ScYO2 (R-3m, rhombohedral) / TM / volume per atom 15.7 Å³/atom
Y2ZnNiB2N2 (P-4m2, tetragonal) / PBEsol / volume per atom 11.6 Å³/atom
Mg4Cu4As3P (I4mm) / HISS / volume per atom 16.1 Å³/atom
ordered MgS0.25Se0.75 (Amm2, orthorhombic) / SevenNet-l3i5 (machine-learned potential) / volume per atom 26.0 Å³/atom
Ca2CuO3 (Immm, orthorhombic) / r2SCAN / volume per atom 12.4 Å³/atom; vs measured: volume = 12.56 Å³/atom (diffraction)
L10 PdCu (P4/mmm) / PBEsol / volume per atom 13.0 Å³/atom; vs measured: PdCu (Pm-3m): volume = 13.34 Å³/atom (diffraction)
ordered Mg0.25Hg0.75Te0.25Se0.75 (Cm, monoclinic) / LDA / volume per atom 29.0 Å³/atom
CsZn4Bi3 (P4/mmm) / HSE06 / volume per atom 30.4 Å³/atom